Simulation summary

Compound, Symmetry, System, Method, Remark, Result, expt.
Mg4S2SeTe, P3m1, -, DFT (r2SCAN), -, calculated minimum vertical band gap 1.958 eV, -
RhNiAl2, P4/mmm, -, PET-OMat-S (machine-learned potential), -, elastic constant C11 289.9 GPa; elastic constant C12 69.52 GPa; elastic constant C13 147.3 GPa; elastic constant C33 233.6 GPa; elastic constant C44 111.5 GPa, -
α-quartz silicon(IV) oxide, -, -, PBE+D3, -, cell volume per atom 12 Å3/atom, volume = 12.55 Å³/atom (diffraction)
TiGeSi, F222, +1% isotropic strain within the (001) plane, DFT-PBEsol, -, mean density of states in a window of roughly ±0.2 eV centred on EF 0.355 states/eV per atom; energy relative to the unstrained structure 2.261 meV atom⁻¹; mean biaxial stress (tension positive) 2.775 GPa, -
TiCo4Ni3Si4, Pm, -, PET-OMat-S (machine-learned potential), -, bulk modulus K 194 GPa, -
Bi2S3, -, "sheet, on the lattice of Bi2Se3", PBE+D3(BJ), -, electron affinity χ 5.6 eV, -
TiGe2TaO6, Fm-3m, -, DFT (r2SCAN), -, mean density of states in a window of roughly ±0.2 eV centred on EF 0.442 states/eV per atom, -
WMoS3Se, Cm, "+1.5% biaxial strain in (100), no Poisson relaxation", PBE+D3(BJ), -, directionally averaged hole effective mass (harmonic mean) 0.702 m_e; energy relative to the unstrained structure 6.511 meV atom⁻¹; mean biaxial stress (tension positive) 3.953 GPa, -
TaNbW2S4Se4, P-6m2, +1.6% isotropic strain within the (0001) plane, optB88-vdW, -, mean density of states in a window of roughly ±0.4 eV centred on EF 0.419 states/eV per atom, -
Sb2TaNbTe8, -, two-dimensional crystal, DFT-PBEsol, doubtful, electron work function 4.4 eV, -
YAgOS, I-4m2, under 2 GPa pressure, PET-MAD-S 1.6 (machine-learned potential), -, cell volume per atom 18 Å3/atom, -
Ba2Ni3AgO6, Fmmm, -, PBE+U, -, max. atomic spin moment ms 1.660 μ_B, -
SrMgBr4, P4/mmm, -, DFT-PBE, -, directionally averaged hole effective mass (harmonic mean) 0.833 m_e, -
GeSc2Te4, Cccm, -, TPSS, -, calculated VBM–CBM gap 0.2 eV, -
AlW3, Fm-3m, -, DFT (r2SCAN), -, DOS at the Fermi level 0.797 states/eV per atom; Fermi velocity averaged over the Fermi surface 4.616 10⁵ m/s, -
ReSeTe, P-6m2, -, PBE+D3(BJ), -, density ρ 10.04 g/cm^3; average nearest-neighbor distance 2.612 Å; length of lattice vector a 3.405 Å; c 12.95 Å; average of the 6 shortest interatomic distances from the Re site 2.612 Å, -
Li2TaNbO6, R-3, +4.5% isotropic strain within the (0001) plane, DFT (r2SCAN), doubtful, conduction-band effective mass 0.62 m_e, -
PdCo5, P-6m2, "+2.4% biaxial strain in (11-20), no Poisson relaxation", MEAM (force field), -, energy relative to the unstrained structure 19.61 meV atom⁻¹; mean biaxial stress (tension positive) 10.43 GPa, -
ZrMoSiGe, Pmm2, constrained to the ZrTiSiGe lattice, BLYP, -, mean density of states in a window of roughly ±0.2 eV centred on EF 0.893 states/eV per atom, -
B3 aluminium arsenide, -, +0.75% [111] uniaxial strain, GW (G0W0 from PBE), -, calculated VBM–CBM gap 2.0 eV, unstrained AlAs (F-43m): band gap = 2.2 eV (298 K)
Mg2ZnO3, P-3m1, +1.6% [1-100] uniaxial strain, DFT (r2SCAN), -, cell volume per atom 9 Å3/atom, -
Ta4Co6RhCu, Cm, -1.6% isotropic strain within the (100) plane, DFT-PBEsol, -, longest Co bond length in the first coordination shell 2.962 Å; ε⊥ (normal to the (100) plane) 1.415 %, -
NiAs-type chromium(II) telluride, P63/mmc, -, DFT (LDA), -, mean density of states in a window of roughly ±0.2 eV centred on EF 0.642 states/eV per atom; Fermi velocity averaged over the Fermi surface 3.573 10⁵ m/s; spin polarization ratio near the Fermi energy 35.14 %; max. atomic spin moment ms 3.269 μ_B, "ordered moment = 2.45 μB (NiAs type, for Cr)"
CoNiGeSi, Pmn21, -1.5% [100] uniaxial strain, CHGNet 0.3.0 (machine-learned potential), -, cell volume per atom 13 Å3/atom, -
La3FeAl2O9, P-3m1, [1-100]–[11-20] shear strain: +3.6%, CHGNet 0.3.0 (machine-learned potential), -, energy relative to the unstrained structure 1.863 meV atom⁻¹; shear stress 2.992 GPa, -
Mg2Sn2S3Se, Pm, -, MACE-MPA-0 (machine-learned potential), -, cell volume per atom 22 Å3/atom, -
ordered FeSe0.25Te0.75, P-6m2, -, AM05, doubtful: it includes the strain energy of another functional's geometry, ΔHf 0.0 eV per atom, -
MoSTe, R3m, under 2 GPa pressure, PBE+D3(BJ), -, softest optical mode frequency at q = 0 (negative if unstable) 163.6 cm^-1, -
LaLuAl2O6, I-42m, -, DFT-PBEsol, -, ΔHf -3.3 eV per atom, -
ordered WSe0.25S1.75, R3m, +1% isotropic strain within the (0001) plane, SevenNet-l3i5+D3(BJ) (machine-learned potential), -, energy relative to the unstrained structure 2.904 meV atom⁻¹; mean biaxial stress (tension positive) 2.594 GPa, -
cadmium thiogallate (CdGa2S4), -, "[100] axis strained by +3%, remaining dimensions unchanged", HSE06@PBE, -, calculated minimum vertical band gap 3.051 eV, "unstrained CdGa2S4 (thiogallate, I-4): smallest direct gap = 3.25 eV (300 K, forbidden transition, optical)"
TaMoN2, P-3m1, -1.6% isotropic strain within the (10-10) plane, BLYP, -, cell volume per atom 11 Å3/atom, -